DFT results

- SrCo₂B₂N [No. 139], at 5 GPa: rev-vdW-DF2 density of states within about 0.2 eV of the Fermi level 0.725 states/eV per atom
- Ga₄Al₃P₃Sb₄ [No. 160]: SevenNet-l3i5 (machine-learned potential) lowest optical phonon at the zone centre (negative if imaginary) 30.24 cm⁻¹
- magnesium zinc selenide (MgZnSe₂) [No. 160], +3% biaxial strain in the (0001) plane: optPBE-vdW volume 26.5 Å³ per atom
- Zr₃S₅Te [No. 156], +1.5% uniaxial strain along [11-20]: r2SCAN+D3(BJ) mean transverse strain -0.310 %
- calcium silver nitride (CaAgN) [No. 131]: PET-MAD-S 1.6 (machine-learned potential) formation energy -0.37 eV per atom
- rock salt indium(II) selenide, +1% uniaxial strain along [001]: rev-vdW-DF2 volume 25.6 Å³ per atom
- ZnP2 [Pna21]: PET-MAD-S 1.6 (machine-learned potential) lowest optical phonon at the zone centre (negative if imaginary) 84.15 cm⁻¹
- niobium hafnium tantalum carbide (NbHfTaC₃) [No. 44]: PET-OMAD-S (machine-learned potential) shear modulus (Hill average) 156.7 GPa, Young's modulus (Hill average) 394.4 GPa, Poisson's ratio (Hill average) 0.259, longitudinal speed of sound in a polycrystal 6.354 km/s, transverse speed of sound in a polycrystal 3.625 km/s, elastic Debye temperature 533.9 K
- In₄B₂As₃Sb₃ [No. 156]: PBEsol formation energy 0.35 eV per atom
- molybdenum diphosphide [No. 12], -3% biaxial strain in the (001) plane: PET-OMat-S (machine-learned potential) volume 14.2 Å³ per atom
- cubic perovskite barium metasilicate: optPBE-vdW (remark: doubtful) hole mass (harmonic mean over directions) 0.970 m_e
- TiV₂Ru intermetallic [No. 216]: vdW-DF-cx density of states within about 0.2 eV of the Fermi level 1.120 states/eV per atom, mean Fermi velocity 3.839 10⁵ m/s
- Sc₆Al₂CN [No. 225]: r2SCAN electron-phonon coupling constant λ 0.104, electrons' mean free path at 300 K 14.55 nm
- ZrVMo intermetallic [No. 156], on the lattice of ZrNbMo: LDA density of states within about 0.2 eV of the Fermi level 1.321 states/eV per atom, mean Fermi velocity 2.739 10⁵ m/s
- TiTaNb2 [Fm-3m]: PET-OMAD-S (machine-learned potential) longitudinal speed of sound in a polycrystal 4.063 km/s, transverse speed of sound in a polycrystal 1.383 km/s, elastic Debye temperature 181.3 K
- RbKAu2C4 [I4/mmm]: PBEsol formation energy 0.26 eV per atom
- lanthanum platinum silicide (LaPtSi₃) [No. 42]: PBEsol lattice constant a 6.111 Å, lattice constant b 6.125 Å, lattice constant c 9.604 Å, density 7.728 g/cm³, mean distance to the nearest neighbour 2.560 Å, mean distance from Pt to its 5 nearest neighbours 2.416 Å
- SrAu₂SiSSe₃ [No. 1]: r2SCAN lowest optical phonon at the zone centre (negative if imaginary) 28.03 cm⁻¹
- chromium(III) phosphide [No. 63]: r2SCAN formation energy -0.15 eV per atom; vs measured: CrP (Pnma): formation enthalpy -124.2 kJ/mol (298.15 K, chemical vapour transport equilibria)
- Cu₃AuInSn intermetallic [No. 156]: r2SCAN density 10.68 g/cm³, mean distance to the nearest neighbour 2.702 Å, lattice constant a 4.497 Å, lattice constant c 5.514 Å, mean distance from the Cu site to its first shell of neighbours 2.885 Å
- KGeP [No. 156]: HSE06 calculated band gap 1.36 eV
- GeSiO₄ [No. 65], at 9 GPa: rVV10 volume 8.7 Å³ per atom
- Ag3Ga [Pm-3m], +1.6% biaxial strain in the (111) plane, other dimensions held: WC+SOC density of states within about 0.2 eV of the Fermi level 0.331 states/eV per atom, mean Fermi velocity 10.90 10⁵ m/s
- CaZrGeO₅ [No. 15]: PBEsol formation energy -2.80 eV per atom
- magnesium zinc oxide (MgZnO₂) [No. 59], +1.5% biaxial strain in the (100) plane: rigid-ion Morse (force field) volume 9.5 Å³ per atom
- Zn₂CdHgS₃Se [No. 38], +2.25% biaxial strain in the (100) plane, other dimensions held: Stillinger-Weber (force field) energy relative to the unstrained cell 11.46 meV/atom, mean in-plane stress, positive in tension 3.436 GPa
- La3Al2 [Immm]: SG4 bulk modulus 49 GPa
- Na₃TeO₄Cl [No. 215]: MACE-MPA-0 (machine-learned potential) volume 18.3 Å³ per atom
- La2NiGa [R3m]: MACE-MPA-0 (machine-learned potential) (remark: doubtful: it relaxed to a cell whose proportions differ from the given one's by over 8%) elastic constant C44 19.42 GPa, Poisson's ratio (Hill average) 0.306, longitudinal speed of sound in a polycrystal 3.183 km/s, transverse speed of sound in a polycrystal 1.683 km/s, elastic Debye temperature 195.4 K
- RbMgBiBr6 [P312]: HSE06 formation energy -1.40 eV per atom
- CoCuPt₈ intermetallic [No. 65]: PBEsol magnetic moment 0.30 μB per atom
- Ti3RuZnCd [I4/mmm]: r2SCAN-L density of states within about 0.4 eV of the Fermi level 0.769 states/eV per atom